Simulation summary

GGA-PBEsol gives In4Al2As5Sb (Cm) (-1% biaxial strain parallel to (100)) a volume of 26.8 Å³ per atom.
r2SCAN meta-GGA predicts that Cs2K3AgO2Te (P-4m2) has a volume of 34.2 Å³ per atom.
GGA-PBEsol predicts that HfZr2TaMo2 (Imm2) (+3% biaxial strain in the (001) plane) has a volume of 19.5 Å³ per atom.
PW91 gives SnO2 (P4_2/nmc) a volume of 11.8 Å³ per atom. Measurements on SnO2 (P42/mnm) find a volume of 11.92 Å³/atom (diffraction).
DFT-LDA predicts that MnBiS3 (C2/m) has a volume of 20.4 Å³ per atom.
PET-OMat-S (machine-learned potential) gives HfZrTi2O8 (C222) (uniaxially strained by +2% along [010]) a volume of 13.1 Å³ per atom.
GGA-PBEsol predicts that YGaAl2O6 (Pm) has a volume of 11.2 Å³ per atom.
PET-MAD-S 1.6 (machine-learned potential) gives trechmannite (AgAsS2) (-1% biaxial strain parallel to (0001)) a volume of 22.3 Å³ per atom. Experimentally, unstrained AgAsS2 (R-3) has a volume of 21.44 Å³/atom (diffraction).
r2SCAN meta-GGA gives inverse spinel MgGa2O4 (Imma) a volume of 10.1 Å³ per atom.
SevenNet-0+D3(BJ) (machine-learned potential) gives Sr2ZrSnO6 (C2/m) a volume of 13.8 Å³ per atom.
MACE-MPA-0 (machine-learned potential) gives KCeCo2O6 (P4/mmm) a volume of 11.2 Å³ per atom.
GGA-PBE predicts that ZrTi3Si4 (Pm) has a volume of 15.7 Å³ per atom.
GGA-PBEsol predicts that MnMoC2 (P63/mmc) (at 3 GPa) has a volume of 9.0 Å³ per atom.
PET-OMAD-S (machine-learned potential) predicts that MgCdZn2Se4 (Pm) has a volume of 24.7 Å³ per atom.
PW91 predicts that Hf4C3N (Pm-3m) has a volume of 12.4 Å³ per atom.
GGA-PBEsol gives Cd3Se2Te (P6_3mc) a volume of 30.2 Å³ per atom.
GGA-PBEsol predicts that Sn3Ge3N8 (R3) (-1.6% biaxial strain parallel to (0001)) has a volume of 12.7 Å³ per atom.
SCAN gives AgCl (P6_3mc) a volume of 26.4 Å³ per atom. When AgCl (Fm-3m) is measured, the volume is 21.33 Å³/atom (diffraction).
GGA-PBEsol predicts that Sn2GeGa5 (P3m1) has a volume of 24.0 Å³ per atom.
GGA-PBEsol predicts that ZnSiN2 (P3m1) (+1.2% biaxial strain parallel to (0001)) has a volume of 10.6 Å³ per atom.
GGA-PBEsol gives Ga4PAs3 (R3m) a volume of 22.0 Å³ per atom.
GGA-PBE predicts that tetragonal AgInSe2 has a volume of 29.0 Å³ per atom. In the lab, it shows a volume of 27.00 Å³/atom (diffraction).
WC gives CsAuCuBr3 (Ama2) a volume of 28.6 Å³ per atom.
PET-OMat-S (machine-learned potential) gives Ta3Nb5N8 (P3m1) (+1.5% biaxial strain parallel to (0001)) a volume of 11.3 Å³ per atom.